Simulation summary

NiTi2 [Fm-3m], (111) surface, 6.7 Å film
functional: PBEsol
work function Φ: 3.03 eV

Pd [Fm-3m], (111) surface, 11.4 Å film
functional: r2SCAN
work function Φ: 5.22 eV
experiment: work function 5.55 eV ((111) face)

Ti3CN2 [C2/c], (010) slab, 13.5 Å thick
functional: PBE
work function Φ: 3.29 eV

TaN [P-62m], (10-10) slab, 7.6 Å thick
functional: PBE
work function Φ: 4.30 eV
experiment: TaN (phase not stated): work function 4.3 eV (film, approximate, gate metal)

L11 NiCu [R-3m], (10-10) surface, 4.3 Å film
functional: r2SCAN
work function Φ: 4.84 eV

TiCoNiAl [P4mm], (110) slab, 8.4 Å thick
functional: PBEsol
work function Φ: 4.42 eV

PbSnSb2 [P-6m2], (11-20) slab, 5.1 Å thick
functional: PBE
work function Φ: 4.28 eV

Zr2Si [I4/mcm], (100) surface, 6.6 Å film
functional: PBE
work function Φ: 2.75 eV

PdNi2 [P-3m1], (11-20) slab, 3.9 Å thick
functional: PBEsol
work function Φ: 4.72 eV

rock-salt ScSb, (001) slab, 5.9 Å thick
functional: PBEsol
remark: doubtful
work function Φ: 4.15 eV

TaPt3 [Pmmn], (100) slab, 4.6 Å thick
functional: r2SCAN
work function Φ: 5.37 eV

CuRu3 [Pm-3m], (111) surface, 8.6 Å film
functional: r2SCAN
remark: doubtful
work function Φ: 5.10 eV

CaF2-type NiSi2, (110) slab, 9.5 Å thick
functional: r2SCAN
work function Φ: 4.82 eV
experiment: NiSi2 (Fm-3m): work function 5.03 eV

HfVGe [I4/mmm], (001) slab, 14.4 Å thick
functional: LDA
work function Φ: 3.50 eV

BiSb3Te6, Vac_Sb× defect (site 3 of 3) in a sheet, 20-site supercell
functional: PBEsol
remark: doubtful
work function Φ: 5.05 eV

HfZr [P-6m2], (11-20) slab, 9.7 Å thick
functional: PBE
work function Φ: 3.14 eV

MgSnAs2 [R3m], (11-20) slab, 6.4 Å thick
functional: PBEsol
work function Φ: 5.02 eV

TaRu [R-3m], (11-20) surface, 5.8 Å film
functional: PBEsol
work function Φ: 4.12 eV

TaW2C3 [P-6m2], (11-20) slab, 7.3 Å thick
functional: r2SCAN
work function Φ: 4.54 eV

WC-type MoN, (11-20) slab, 12.8 Å thick
functional: r2SCAN
work function Φ: 4.33 eV
experiment: MoN (phase not stated): work function 5.33 eV (capacitor top electrode material)

TiP-type HfP, (11-20) slab, 9.1 Å thick
functional: r²SCAN+D3(BJ)
work function Φ: 3.92 eV

B20 NiSi [P213], (001) surface, 8.9 Å film
functional: LDA
work function Φ: 4.96 eV
experiment: NiSi (Pnma): work function 4.84 eV (approximate value)

orthorhombic WTe2, 2D sheet, 1-layer
functional: PBE
work function Φ: 4.36 eV
experiment: WTe2 (Pmn21): work function 4.9 eV ((001) face, laser ARPES)

Hf4ZrN5 [Immm], (010) surface, 6.8 Å film
functional: r2SCAN
work function Φ: 2.10 eV

TiHfCN [R-3m], (11-20) slab, 7.8 Å thick
functional: PBE
work function Φ: 3.25 eV

Ge3C [P-4m2], (100) slab, 5.4 Å thick
functional: PBEsol
work function Φ: 4.82 eV

MgPb [Pmma], (100) slab, 16.0 Å thick
functional: LDA
work function Φ: 3.70 eV

YPtZn [I4mm], (110) surface, 5.0 Å film
functional: PBEsol
work function Φ: 3.27 eV

2H-TaS2 [P63/mmc], 2D sheet, 1-layer
functional: r2SCAN
work function Φ: 6.04 eV
experiment: TaS2 (P63/mmc): work function 5.6 eV

PtPdGeSi [Pmn21], (100) slab, 5.4 Å thick
functional: r²SCAN+rVV10
work function Φ: 4.77 eV

PtGe2, (100)-oriented slab, ≈12 Å thick, Ge → Cu substitution at the outermost Ge sites
functional: PBE
work function Φ: 4.23 eV

IrPd2NiGe2 [P-4m2], (001) slab, 12.7 Å thick
functional: PBEsol
work function Φ: 4.76 eV